Calculated properties

With r2SCAN, we obtain for Cu$_{2}$Ga$_{4}$VZr [P4mm] (-1.5% uniaxial strain parallel to [100]) a unit-cell parameter c of 8.452 angstrom, a density of 7.543 g/cm^3, a mean nearest-neighbor separation of 2.586 angstrom, a d$_{min}$(V–first shell) of 2.629 angstrom, a longest V bond length in the first coordination shell of 2.805 angstrom and a mean lateral strain ε$_{lat}$ of 0.494 %.
With HSE06, we obtain for AlAs$_{4}$Ga$_{6}$Sb$_{3}$ [Imm2] a computed VBM–CBM gap of 0.88 eV.
Calculations on Co$_{7}$Mn [P$\bar{6}$m2] with PBEsol (remark: doubtful) yield a K$_{0}$ of 227 GPa.
With PBEsol, we obtain for Hf$_{4}$N$_{3}$ [R$\bar{3}$m] an average volume per atom of 13.0 A^3/atom.
Calculations on rhombohedral elemental bismuth [R$\bar{3}$m] (-1.5% uniaxial strain parallel to [11$\bar{2}$0]) with PBEsol (remark: doubtful: the k-mesh, or the interpolation on it, may be too coarse) yield a DOS within ~0.2 eV of E$_{F}$ of 0.108 states/eV per atom.
With HSE06, we obtain for CaSn$_{2}$Te$_{3}$ [P$\bar{3}$m1] (-1% (0001) biaxial strain) a CBM effective mass of 0.18 m0.
Calculations on NbPt$_{4}$Se$_{8}$Te$_{2}$ [P3m1] (+1.6% (0001) biaxial strain) with rMS-RPBEl yield a DOS within ~0.4 eV of E$_{F}$ of 0.342 states/eV per atom.
Calculations on AlBr$_{6}$Ca [Fm$\bar{3}$m] with PBEsol yield a DOS within ~0.2 eV of E$_{F}$ of 0.913 states/eV per atom.
Calculations on MgPd$_{6}$Ta [P4/mmm] with HISS yield a lowest zone-center optical phonon frequency (negative if imaginary) of 99.38 cm-1.
With HSE06, we obtain for Ag$_{2}$Ba$_{3}$Sb$_{4}$ [C2/m] ([001]–[010] shear strain: +4.5%) an E$_{strained}$ − E$_{unstrained}$ of 2.892 meV atom⁻¹ and a σ$_{shear}$ of 0.612 GPa.
With PET-OMat-S (machine-learned potential), we obtain for BaIn [Cmcm] (remark: doubtful: it relaxed to a cell whose proportions differ from the given one's by over 8%) an energy relative to the P$\bar{1}$ phase of 15.85 meV atom⁻¹.
Calculations on ordered Ba$_{0.5}$Sr$_{0.5}$Cr$_{2}$O$_{4}$ [P$\bar{3}$1m] with rigid-ion Morse (force field) (remark: doubtful: it relaxed to a cell whose proportions differ from the given one's by over 8%) yield an elastic stiffness coefficient c$_{44}$ of 36.14 GPa, a Poisson's ratio ν$_{H}$ in the Hill approximation of 0.370, a longitudinal sound velocity v$_{l}$ (polycrystalline) of 5.243 km/s, a shear sound speed (polycrystalline) of 2.378 km/s and a Debye temperature from elastic constants of 325.2 K.
With PBEsol, we obtain for AsBMnO [Pmc2$_{1}$] (at 6 GPa) a cell parameter a of 2.828 angstrom, a unit-cell parameter b of 8.047 angstrom, a unit-cell parameter c of 4.269 angstrom, a density of 5.356 g/cm^3, a mean nearest-neighbor separation of 1.830 angstrom and a d$_{min}$(B–first shell) of 1.373 angstrom.
Calculations on Mg$_{2}$O$_{7}$Ta$_{2}$ [Fd$\bar{3}$m] with r2SCAN yield a G$_{Hill}$ of 95.79 GPa, an E$_{VRH}$ of 237.7 GPa, an elastic stiffness coefficient c$_{11}$ of 293.1 GPa, an elastic stiffness coefficient c$_{12}$ of 82.59 GPa and an elastic stiffness coefficient c$_{44}$ of 89.96 GPa.
With rev-vdW-DF2, we obtain for boron monophosphide [P6$_{3}$/mmc] (+1.5% (0001) biaxial strain) an average volume per atom of 17.8 A^3/atom. As measured, unstrained BP (F-43m) has a volume of 11.77 Å³/atom (diffraction).
With HSEsol, we obtain for AgGa$_{2}$PSe$_{2}$ [I$\bar{4}$m2] a computed VBM–CBM gap of 1.20 eV.
With PET-OMat-S (machine-learned potential), we obtain for Al$_{2}$Ga$_{2}$N$_{3}$P [Cm] (+2% uniaxial strain parallel to [001]) an average volume per atom of 13.5 A^3/atom.
Calculations on mercury(II) sulfide [P6$_{3}$/mmc] with HSEsol (remark: doubtful: it includes the strain energy of another functional's geometry) yield an energy relative to the P3221 phase of 253.3 meV atom⁻¹.
Calculations on NaAu3ZrTe4 [Imm2] with PBEsol yield an average volume per atom of 29.9 A^3/atom.
Calculations on Rh21B6Sn2 [Fm-3m] with r2SCAN yield a density of 11.16 g/cm^3, a mean nearest-neighbor separation of 2.291 angstrom, a cell parameter a of 11.36 angstrom and a mean radius of the first coordination shell around the rhodium site of 2.339 angstrom.
With LDA, we obtain for MnCr2O8 [P-3] (spins parallel) a magnetic moment per atom of 0.27 Bohr magnetons per atom.
With PBEsol, we obtain for Al$_{2}$Fe$_{3}$Si [P$\bar{3}$m1] (-1% (0001) biaxial strain) a magnetic moment per atom of 0.14 Bohr magnetons per atom.
With r2SCAN+D3(BJ), we obtain for ZrWV2C4 [C2/m] a DOS within ~0.2 eV of E$_{F}$ of 0.404 states/eV per atom.
With PET-OMat-S (machine-learned potential), we obtain for Fe5Al2Si [Fmmm] an average volume per atom of 11.2 A^3/atom.
With HSE06, we obtain for Cd$_{5}$Se$_{3}$Te$_{3}$Zn [Pm] a density of 5.565 g/cm^3, a mean nearest-neighbor separation of 2.673 angstrom, a cell parameter a of 7.693 angstrom, a unit-cell parameter b of 4.434 angstrom, a unit-cell parameter c of 10.91 angstrom and a cell angle beta (conventional cell) of 90.14 °.
With GW (G₀W₀@HSE06), we obtain for ordered Sc$_{2}$Te$_{0.5}$Se$_{2.5}$ [C2] a computed lowest direct band-gap energy E$_{dir}$ of 2.267 eV and a median optical transition energy E$_{med}$ of 4.854 eV.
With HSE06+D3, we obtain for C$_{6}$H$_{6}$Br$_{2}$N$_{2}$O [P$\bar{1}$] (at the lattice parameters of C$_{6}$H$_{6}$I$_{2}$N$_{2}$O) a mean nearest-neighbor separation of 1.267 angstrom and a mean radius of the first coordination shell around the bromine site of 2.330 angstrom.
Calculations on As$_{4}$GaIn$_{5}$Sb$_{2}$ [P3m1] with PET-OMAD-S (machine-learned potential) yield a lowest zone-center optical phonon frequency (negative if imaginary) of 24.57 cm-1.
Calculations on Al$_{2}$RuTi [F$\bar{4}$3m] with GW (G₀W₀@HSE06) yield a computed lowest direct band-gap energy E$_{dir}$ of 0.663 eV.
With PBEsol, we obtain for Al$_{2}$Au$_{3}$Sr [P6/mmm] an average volume per atom of 20.0 A^3/atom.
With HSE06, we obtain for CoCu$_{3}$Ti$_{4}$ [I4mm] a DOS within ~0.2 eV of E$_{F}$ of 0.529 states/eV per atom.
Calculations on C$_{2}$H$_{5}$N$_{3}$O$_{3}$ [Cc] (at 4 GPa) with vdW-DF3-opt1 (remark: doubtful) yield a CBM effective mass of 2.24 m0.